Simulation summary

Mg2STe [I-42d] | DFT-HSE06 | atomic volume 28 Å^3/atom
ordered NaMg0.5Hg0.5F3 [No. 146] | revTPSS | theoretical band-gap energy 3.2 eV
YPd2Sn [Fm-3m] | BEEF-vdW | frequency of the lowest Γ-point optical mode (negative values denote imaginary frequencies) 71.31 cm⁻¹
Tl2MgCaBrCl5 [No. 1], at p = 3 GPa | DFT-PBEsol | longest Ca–neighbour distance in the first coordination sphere 2.796 Å | dilatation ΔV/V -7.468 %
V2LuYSe8 [No. 82], (001) plane strained biaxially by +0.75% | DFT-HSE06 | theoretical band-gap energy 0.9 eV
MoLu2O6 [No. 121] | DFT-HSE06 | atomic volume 14 Å^3/atom
CuRh2MgB [No. 123] | DFT-r2SCAN | ħω_p (directional average) 2.281 eV | bare in-plane plasma frequency ω_p,ab 2.315 eV | free-carrier plasma energy in the c direction 2.210 eV | (ρλ)_avg over directions 55.55 10⁻¹⁶ Ω m² | ρλ figure of merit for basal-plane transport 57.96 10⁻¹⁶ Ω m² | out-of-plane (c-axis) ρλ product 51.28 10⁻¹⁶ Ω m²
ordered Mg0.4Zn0.6Se [No. 160], keeping the Mg2Zn3S5 lattice | DFT-r2SCAN | average high-frequency dielectric constant 5.453 | n_∞ (orientational average) 2.335 | optical anisotropy Δn (n_e − n_o) -0.033
GaZn2La3 [No. 123] | BLYP | density of states within about 0.2 eV of the Fermi energy 1.163 states/eV per atom
YPSe4 [No. 2], at p = 0.5 GPa | vdW-DF-cx | theoretical band-gap energy 1.1 eV
2H-GaS | PET-OMat-S+D3(BJ) (machine-learned potential) | atomic volume 21 Å^3/atom; vs experiment: volume = 21.57 Å³/atom (diffraction)
SbVO4 [No. 141] | DD-RSH-CAM | theoretical E_g (direct) 2.939 eV
FeCu2Ga4 [I4/mmm], -3% biaxial strain in the (100) plane | SG4 | atomic volume 13 Å^3/atom
Sn2Ge5Pb [No. 160] | DFT-HSE06 | atomic volume 28 Å^3/atom
CdNa2OTe [No. 123] | vdW-DF2 | formation energy from the elements -1.1 eV atom⁻¹
SnScCu [No. 186], keeping the CuTiSn lattice | PET-OMAD-S (machine-learned potential) (remark: without LO-TO splitting) | maximum zone-center phonon frequency (no LO-TO splitting) 309 cm⁻¹
Al3NiAg2 [No. 123], keeping the Rh2NiAl3 lattice | DFT-r2SCAN | density of states within about 0.2 eV of the Fermi energy 0.166 states/eV per atom | ħω_p (directional average) 6.759 eV | bare in-plane plasma frequency ω_p,ab 7.021 eV | free-carrier plasma energy in the c direction 6.202 eV | (ρλ)_avg over directions 12.91 10⁻¹⁶ Ω m² | ρλ figure of merit for basal-plane transport 12.10 10⁻¹⁶ Ω m²
HgCdSTe [R3m] | r2SCAN0 | theoretical band-gap energy 0.7 eV
AuAgW10 [No. 12], keeping the Ta10AgAu lattice | DFT (LDA) | density of states within about 0.4 eV of the Fermi energy 0.716 states/eV per atom
Pt2Co4AlGa5 [I4/mmm] | DFT-r2SCAN | formation energy from the elements -0.3 eV atom⁻¹
ordered In0.4Al0.6P0.8Sb0.2 [No. 160], (11-20) plane strained biaxially by -1% | PET-OMat-S (machine-learned potential) | atomic volume 24 Å^3/atom
LaTeCl [Pnma] | DFT-PBEsol | frequency of the lowest Γ-point optical mode (negative values denote imaginary frequencies) 60.17 cm⁻¹ | Tr(κ_L)/3 at room temperature 2.689 W m-1 K-1 | directionally averaged lattice thermal conductivity at room temperature without isotope scattering 2.713 W m-1 K-1
CrRh [Pmma], at 2 GPa | DFT-r2SCAN | longest Cr–neighbour distance in the first coordination sphere 2.723 Å | dilatation ΔV/V -0.704 %
Ti4NiPd [P4/mmm] | DFT-PBEsol | atomic volume 15 Å^3/atom